Simulation summary

InSbTe$_{2}$ [R$\bar{3}$m]; SevenNet-l3i5 (machine-learned potential); E$_{form}$ -0.20 eV atom⁻¹
Ni$_{2}$AlP [P2$_{1}$/c]; HSE06 (remark: doubtful: it includes the strain energy of another functional's geometry); E$_{form}$ -0.61 eV atom⁻¹
Zn$_{5}$S$_{4}$Te [I$\bar{4}$]; MACE-MPA-0 (machine-learned potential); E$_{form}$ -0.72 eV atom⁻¹
La6IrRhO14 [C2/m]; r²SCAN (remark: doubtful); E$_{form}$ -2.85 eV atom⁻¹
W4SnS10 [Cm]; HSE06+D3(BJ) (remark: doubtful: it includes the strain energy of another functional's geometry); E$_{form}$ -0.75 eV atom⁻¹
GaAlAsSb [Pmm2]; r2SCAN+D3(BJ)-ATM; E$_{form}$ -0.36 eV atom⁻¹
Ti9Zn3C2N [P-3m1]; LDA (remark: doubtful: it includes the strain energy of another functional's geometry); E$_{form}$ -0.71 eV atom⁻¹
KRuO$_{3}$ [R$\bar{3}$m]; SevenNet-l3i5 (machine-learned potential); E$_{form}$ -1.15 eV atom⁻¹
TiRh$_{2}$ [Cmmm]; PBEsol; E$_{form}$ -0.72 eV atom⁻¹
CrMoRu6 [P-6m2]; SevenNet-l3i5 (machine-learned potential); E$_{form}$ -0.03 eV atom⁻¹
MgCd$_{3}$Hg$_{3}$S$_{7}$ [Cm]; PET-OMat-S (machine-learned potential); E$_{form}$ -0.53 eV atom⁻¹
Ag4Cu3 [I4mm]; PBEsol; E$_{form}$ 0.07 eV atom⁻¹
SnGe$_{3}$Se$_{3}$Te [Cm]; r²SCAN; E$_{form}$ -0.19 eV atom⁻¹
InSiS3 [C2/m]; r2SCAN+rVV10 (remark: doubtful: it includes the strain energy of another functional's geometry); E$_{form}$ -0.73 eV atom⁻¹
Fe$_{3}$Co$_{2}$Ni [P4mm]; HSE06 (remark: doubtful: it includes the strain energy of another functional's geometry); E$_{form}$ -0.01 eV atom⁻¹
Mg$_{2}$Pd$_{2}$Ga$_{3}$ [C2/m]; r2SCAN+SOC; E$_{form}$ -0.54 eV atom⁻¹
CuBSe$_{2}$ [Pna2$_{1}$]; PBEsol; E$_{form}$ -0.13 eV atom⁻¹
Sn4S7Te [Pm]; optB88-vdW; E$_{form}$ -0.41 eV atom⁻¹
Mg$_{4}$Nb$_{2}$O$_{9}$ [P$\bar{3}$c1]; HSE06; E$_{form}$ -2.90 eV atom⁻¹; vs measured: formation enthalpy = -4424 kJ/mol (powder, DSC heat of reaction of MgO with Nb2O5)
Rb$_{3}$TaS$_{2}$Se$_{2}$ [Fmm2]; AM05 (remark: doubtful: it includes the strain energy of another functional's geometry); E$_{form}$ -1.13 eV atom⁻¹
Ti2Pd3 [Cmcm]; vdW-DF2 (remark: doubtful: it includes the strain energy of another functional's geometry); E$_{form}$ -0.48 eV atom⁻¹
Cu$_{4}$In$_{3}$Bi [Pmm2]; SG4; E$_{form}$ 0.05 eV atom⁻¹
Pt3CuAl6 [P3m1]; mBEEF (remark: doubtful: it includes the strain energy of another functional's geometry); E$_{form}$ -0.96 eV atom⁻¹
HfZrSi$_{2}$ [P4/mmm]; PBEsol; E$_{form}$ -0.67 eV atom⁻¹
TaWMo$_{3}$ [I4mm]; vdW-DF2 (remark: doubtful: it includes the strain energy of another functional's geometry); E$_{form}$ -0.04 eV atom⁻¹
Sc2Sn5Ge [Amm2]; PET-MAD-S 1.6 (machine-learned potential); E$_{form}$ -0.25 eV atom⁻¹
TaV$_{3}$Se$_{10}$ [Pm]; LDA (remark: doubtful: it includes the strain energy of another functional's geometry); E$_{form}$ -0.26 eV atom⁻¹
NbZrTi$_{2}$As$_{2}$ [Cmcm]; PBEsol; E$_{form}$ -0.88 eV atom⁻¹
TaAg$_{2}$Pt$_{2}$ [Cm]; PBEsol; E$_{form}$ -0.27 eV atom⁻¹
LaAlSiO5 [C2/c]; OFR2; E$_{form}$ -3.20 eV atom⁻¹
Ru2CeCP [Cmcm, no. 63]; PBEsol; E$_{form}$ -0.67 eV atom⁻¹
WVO$_{4}$ [I4$_{1}$md]; HSE06; E$_{form}$ -2.17 eV atom⁻¹